Computed values

Within PBE+D3(BJ), In2SbBi [P4mm] is found to have a volume of 28.6 Å³/atom.
Ba2CoMoO6 [Fm-3m] (-2% biaxial strain in the (001) plane) was studied in r2SCAN, where its largest spin moment on one atom equals 2.681 μB and its spin polarisation near the Fermi level equals -99.97 %. Experimentally, unstrained Ba2CoMoO6 (Fm-3m) has an ordered moment of 2 μB (for Co, 4 K, neutron diffraction).
BaSi [Cmcm] (+1.5% biaxial strain in the (001) plane) was studied in PBE (remark: doubtful), where its mean Fermi velocity equals 2.986 10⁵ m/s.
Fe2Co3Ni3 [P-4m2] (-3% biaxial strain in the (001) plane) was studied in PW91, where its density of states within about 0.2 eV of the Fermi level equals 0.832 states/eV per atom, its spin polarisation near the Fermi level equals -63.10 % and its largest spin moment on one atom equals 2.809 μB.
BaCdOS [R3m] was studied in PBE, where its density equals 5.473 g/cm³, its mean distance to the nearest neighbour equals 2.597 Å, its lattice constant a equals 4.067 Å, its lattice constant c equals 18.92 Å and its mean distance from the Cd site to its 6 nearest neighbours equals 2.749 Å.
Within LDA, Cs3BrI2 [P4/mmm] (remark: without LO-TO splitting) is found to have a top optical phonon of 98 cm-1.
BAs (boron arsenide) [Fmm2] was studied in HSE06, where its calculated band gap equals 0.38 eV. In the lab, BAs (cubic (zinc blende), F-43m) shows a band gap of 1.82 eV (single crystal, 300 K, UV-visible absorption).
SmSbTe [P4/nmm] (+1% biaxial strain in the (110) plane) was studied in PBE, where its volume equals 30.8 Å³/atom.
Within MACE-MPA-0 (machine-learned potential), ordered Zn0.25Cd0.75S [Cm] (P1 order with 46% unlike pairs) is found to have an energy of formation of -0.68 eV/atom.
K4MgMn3F12 [Im-3m] was studied in r2SCAN, where its net moment equals 0.25 μB/atom.
Within PBEsol, AuAsSSe [Amm2] (at 1 GPa) is found to have a volume of 19.8 Å³/atom.
Within HSEsol, Mg2STe [P3m1] (+1% biaxial strain in the (0001) plane) is found to have a calculated band gap of 2.43 eV.
SrMg2CaH8 [P-3m1] was studied in optB88-vdW, where its calculated smallest direct gap equals 2.458 eV.
MoSSe [P3m1] was studied in PBE+D3(BJ), where its density equals 6.213 g/cm³, its mean distance to the nearest neighbour equals 2.454 Å, its lattice constant a equals 3.211 Å, its lattice constant c equals 24.78 Å and its mean distance from the Mo site to its 6 nearest neighbours equals 2.464 Å. When MoSSe (P3m1) is measured, a = 3.25 Å (film, 1 layer, 13 K, STM height profile).
Cu2GaAlSe4 [I-4] (-1.5% uniaxial strain along [001], other dimensions held) was studied in PBE, where its mean distance to the nearest neighbour equals 2.428 Å, its shortest distance from Se to its first shell of neighbours equals 2.423 Å and its longest distance from Se to its first shell of neighbours equals 2.456 Å.
Within PBEsol, Al2Cu [C2/m] (-0.5% biaxial strain in the (001) plane) is found to have a calculated band gap of 0.00 eV. In the lab, unstrained Al2Cu (Al2Cu type, I4/mcm) shows a band gap of 0 eV (a metal, no gap).
Within PET-OMat-S (machine-learned potential), CsTiBr3 [P63/mmc] is found to have a volume of 33.4 Å³/atom. In experiments on it, the volume is 32.27 Å³/atom (diffraction).
Within r2SCAN, VRu2NbO8 [Pm] (on the lattice of VTa2NbO8) is found to have a net moment of 0.23 μB/atom.
Within PBE, RbMnTe2 [I-4m2] (+2% biaxial strain in the (100) plane) is found to have a net moment of 1.00 μB/atom.
CdZn3SeTe3 [P3m1] was studied in MACE-MPA-0 (machine-learned potential), where its shear modulus (Hill average) equals 18.05 GPa, its Young's modulus (Hill average) equals 47.62 GPa, its elastic constant C11 equals 69.27 GPa, its elastic constant C12 equals 35.51 GPa, its elastic constant C13 equals 25.60 GPa and its elastic constant C33 equals 83.51 GPa.
ordered AlAs0.5Sb0.5 [R3m] was studied in SevenNet-0 (machine-learned potential), where its volume equals 26.6 Å³/atom.
TaWMo4P6 [Pmm2] (-0.8% biaxial strain in the (010) plane) was studied in PBEsol, where its volume equals 14.2 Å³/atom.
bixbyite lanthana (+0.8% biaxial strain in the (111) plane) was studied in PBEsol, where its lowest optical phonon at the zone centre (negative if imaginary) equals 76.23 cm⁻¹, its mean electronic relative permittivity equals 4.332, its long-wavelength refractive index (mean over directions) equals 2.081 and its birefringence (extraordinary less ordinary index) equals 0.005. In the lab, unstrained La2O3 (P-3m1) shows an electronic permittivity of 4 (refractive index squared). In the lab, unstrained La2O3 (phase not stated) shows a refractive index of 1.88 (at 525 nm, approximate, for 500-550 nm).
Within r2SCAN, B1 lead(II) selenide is found to have a Poisson's ratio (Hill average) of 0.260, a longitudinal speed of sound in a polycrystal of 3.361 km/s, a transverse speed of sound in a polycrystal of 1.915 km/s and an elastic Debye temperature of 205.1 K. In experiments on PbSe (Fm-3m), the Poisson's ratio is 0.27 (polycrystal), the longitudinal speed of sound is 3220 m/s (NaCl type), the transverse speed of sound is 1.76 km/s (NaCl type) and the Debye temperature is 138 K (200 K, calorimetric).